(C6H12N10)Cl2 (P-1): calculated and measured properties

Volume. Experiment gives 10.28 Å³/atom (173 K, diffraction) and 10.36 Å³/atom (293 K, diffraction). Calculations give 9.99 Å³/atom with r2SCAN+rVV10.